First-principles data

Formula; Symmetry; System; Method; Remark; Result; observed
Li2SnN2; P-3m1; -; r²SCAN; -; volume 10.0 Å³/atom; -
β-Si3N4; -; S dopant on a N site (S_N) (site 2 of 2), 1 of 24 replaced; GFN1-xTB (tight binding); -; "computed widest gap near the Fermi level 3.494 eV; computed gap between filled and empty levels 0.000 eV"; undoped Si3N4 (amorphous): band gap 5.0 eV (approximate value)
MoRuGe2; P21; -; PBEsol; -; density of states within about 0.2 eV of the Fermi level 0.653 states/eV per atom; -
NiCu5; C2/m, #12; -; r²SCAN; -; formation energy 0.02 eV/atom; -
MoSeS; C2/m, #12; 2D slab, 1 ML; r²SCAN+rVV10; -; electron affinity 4.13 eV; -
PbCdTe2; P1; -; PBE; -; computed gap between filled and empty levels 0.000 eV; -
sphalerite ZnTe (110); -; 4.4-Å-thick slab; HSE06@PBE; -; ionization energy 5.93 eV; ionisation energy 5.76 eV ((110) face)
ZrSSe; P6_3mc, #186; 2D slab, 2 ML; RPBE; doubtful; ionization energy 6.17 eV; -
VMnC (100); I-4m2, #119; 5.9-Å-thick slab; PBEsol; doubtful; "mean distance to the nearest neighbour 1.916 Å; distance between the film's outermost nuclei 4.309 Å; shortest distance between two atoms 1.805 Å"; -
Hf2TiS6; -; neutral Hf vacancy (V_Hf) in a sheet, calculated in a cell of 36 atoms; HSE06; doubtful: a hybrid seldom loses a moment, so this one has probably kept a false state from its start; "computed widest gap near the Fermi level 1.443 eV; computed gap between filled and empty levels 0.000 eV; net spin moment of the cell 0.000 μB; largest spin moment on one atom 0.005 μB"; -
PtCu3 (100); P2/m, #10; 12.6-Å-thick slab; LDA; -; surface energy 2.35 J/m2; -
ZrTiN2 (110); P4/mmm, #123; 4.5-Å-thick slab; PBE; -; surface energy 1.29 J/m2; -
CsBe2BO3F2; R32; P substituting for O, 1 in 12; r²SCAN+D3(BJ); -; "net spin moment of the cell 1 μB; largest spin moment on one atom 0.207 μB"; -
NbMo2CN2 (11-20); P3m1, #156; 7.3-Å-thick slab; PBE; -; surface energy 2.55 J/m2; -
chalcopyrite CuTlSe2 (110); -; 4.1-Å-thick slab; PBEsol; -; "mean distance to the nearest neighbour 2.393 Å; distance between the film's outermost nuclei 2.445 Å; shortest distance between two atoms 2.315 Å"; -
Rb2SnBr2I4; Imm2, #44; -; PBE; doubtful; hole mass (harmonic mean over directions) 0.880 m_e; -